Simulation summary

crystal & space group & case & functional & remark & result & experimental value \\
\hline
Ti$_2$TaMo$_3$ & Pm & - & hybrid DFT (HSE06) & - & V/N 16.0 Å³/atom & - \\
YAlF$_6$ & Fm$\bar{3}$m & -1.5% biaxial strain in the (001) plane & DFT-PBEsol & - & E$_{strained}$ − E$_{unstrained}$ 6.251 meV atom⁻¹; mean in-plane stress σ$_∥$ (positive = tensile) -4.387 GPa & - \\
CsKPdCl$_4$ & Pmmm & +3% biaxial strain in the (001) plane & hybrid DFT (HSE06) & - & calculated band gap 3.28 eV & - \\
InGaSTe2 & Cc & - & hybrid DFT (HSE06) & - & calculated direct band gap 2.148 eV & - \\
W2VMo & Fm-3m & - & MACE-MPA-0 (machine-learned potential) & - & formation energy from the elements -0.09 eV/atom & - \\
RbLiH$_2$I$_4$ & I222 & - & DFT-PBEsol & - & K$_0$ 10 GPa & - \\
KSe$_4$S$_4$ & I$\bar{4}$ & - & DFT (r2SCAN) & - & formation energy from the elements -0.13 eV/atom & - \\
CsScS$_2$O$_8$ & P$\bar{3}$m1 & - & EV93 & - & calculated band gap 4.37 eV & - \\
K$_2$Li$_2$ThO$_4$ & C2/m & -1.5% biaxial strain in the (001) plane & DFT-PBEsol & - & E$_{strained}$ − E$_{unstrained}$ 2.397 meV atom⁻¹; mean in-plane stress σ$_∥$ (positive = tensile) -1.600 GPa & - \\
Hf$_2$Mo$_2$C$_3$ & I4/mmm & - & DFT-PBEsol & - & electrical resistivity at 300 K 31.3 μΩ cm & - \\
PdInSn & F-43m & - & rev-vdW-DF2 & without LO-TO splitting & maximum zone-center phonon frequency (no LO-TO splitting) 142 cm⁻¹ & - \\
I2Br & P1 & - & rVV10 & - & V/N 40.7 Å³/atom & - \\
Na$_3$Ag$_2$F$_4$Br & Cm & - & DFT (r2SCAN) & - & formation energy from the elements -1.97 eV/atom & - \\
Pt2AgB & P-3m1 & - & SevenNet-0 (machine-learned potential) & - & single-crystal elastic constant C44 33.03 GPa; ν$_{VRH}$ 0.429; polycrystalline longitudinal sound velocity 2.924 km s⁻¹; polycrystalline transverse sound velocity 1.028 km s⁻¹; Debye temperature derived from elastic moduli 140.8 K & - \\
YAlO$_3$ (yttrium orthoaluminate) & R$\bar{3}$c & - & DFT (r2SCAN) & - & V/N 10.1 Å³/atom & YAlO3 (P63/mmc): volume 12.34 Å³/atom (diffraction) \\
Cs$_2$Mg$_2$Si$_2$O$_7$ & P$\bar{3}$1m & - & DFT (LDA) & - & calculated direct band gap 4.349 eV & - \\
BaSrAl$_2$Ga$_2$O$_8$ & P$\bar{3}$ & - & DD-RSH-CAM & - & calculated band gap 7.50 eV & - \\
CdSnS2 & C2/m & +2.4% biaxial strain in the (001) plane, other dimensions held & DFT (r2SCAN) & - & average nearest-neighbor distance 2.777 Å; minimum distance from Sn to its nearest neighbors 2.808 Å; distance from tin to the furthest atom in its first coordination sphere 2.964 Å & - \\
NbMnRuIr & F-43m & - & DFT-PBEsol & - & N(E) within ~0.2 eV of E$_F$ 0.400 states/eV per atom; Fermi velocity averaged over the Fermi surface 4.171 10⁵ m/s; spin polarisation in the vicinity of the Fermi level 30.48 %; G$_{VRH}$ 95.14 GPa; Hill Young's modulus E$_H$ 252.8 GPa; single-crystal elastic constant C11 323.4 GPa & - \\
MgRh$_5$ & R32 & at 12 GPa & DFT (r2SCAN) & - & N(E) within ~0.2 eV of E$_F$ 1.286 states/eV per atom & - \\
MgZnPt$_2$O$_6$ & R3 & - & r2SCAN+D3(BJ) & - & ε$_∞$ (isotropic average) 8.499; mean long-wavelength refractive index 2.915 & - \\
BaPbS$_2$ & Pm & on the lattice of BaSnS2 & DFT (r2SCAN) & without LO-TO splitting & maximum zone-center phonon frequency (no LO-TO splitting) 253 cm⁻¹ & - \\
Rb$_2$Sc$_2$F$_4$Br$_3$Cl & I4mm & -1.5% biaxial strain in the (001) plane & DFT-PBEsol & without LO-TO splitting & maximum zone-center phonon frequency (no LO-TO splitting) 603 cm⁻¹ & - \\
PdB & Cmcm & - & DFT-PBEsol & - & softest optical mode frequency at q = 0 (negative if unstable) 167.3 cm⁻¹ & - \\
MgZnY$_4$O$_8$ & F$\bar{4}$3m & - & DFT (LDA) & doubtful: it includes the strain energy of another functional's geometry & E$_{mix}$ (ref. ZnY$_2$O$_4$ and MgY$_2$O$_4$, both Fd$\bar{3}$m) -0.981 meV atom⁻¹ & - \\
CuNbAl2 & P4/mmm & on the lattice of TiNbAl2 & DFT (r2SCAN) & - & average nearest-neighbor distance 2.814 Å; average distance from the Cu site to its 12 nearest neighbors 2.844 Å & - \\
AlBN$_2$ & Pmc2$_1$ & at 6 GPa & DFT-PBEsol & - & V/N 7.9 Å³/atom & - \\
chalcopyrite silver aluminum disulfide & I$\bar{4}$2d & +2.4% biaxial strain in the (001) plane & PET-OMAD-S (machine-learned potential) & - & softest optical mode frequency at q = 0 (negative if unstable) 35.34 cm⁻¹; average κ$_L$ at 300 K 1.164 W/mK; κ$_L$ perpendicular to c at 300 K 1.205 W/mK; phonon thermal conductivity along the c-axis at 300 K 1.083 W/mK; orientation-averaged phonon thermal conductivity at 300 K for isotopically pure material 1.168 W/mK & - \\
CsK$_2$BiF$_6$ & R3 & - & hybrid DFT (HSE06) & - & calculated band gap 6.24 eV & - \\
Cd$_2$Hg$_2$ZnSe$_5$ & R3m & +2.4% biaxial strain in the (10-10) plane & hybrid DFT (HSE06) & - & calculated band gap 0.44 eV & - \\
Ti$_2$GeAsTe$_2$ & P$\bar{4}$m2 & on the lattice of Ti2SiAsTe2 & r2SCAN+D3(BJ) & - & softest optical mode frequency at q = 0 (negative if unstable) 71.11 cm⁻¹ & - \\
Y$_3$PdAl$_3$Si$_2$ & P$\bar{6}$2m & - & hybrid DFT (HSE06) & - & N(E) within ~0.2 eV of E$_F$ 0.326 states/eV per atom; G$_{VRH}$ 66.85 GPa; Hill Young's modulus E$_H$ 164.2 GPa; single-crystal elastic constant C11 163.7 GPa; single-crystal elastic constant C12 70.65 GPa; single-crystal elastic constant C13 61.10 GPa & - \\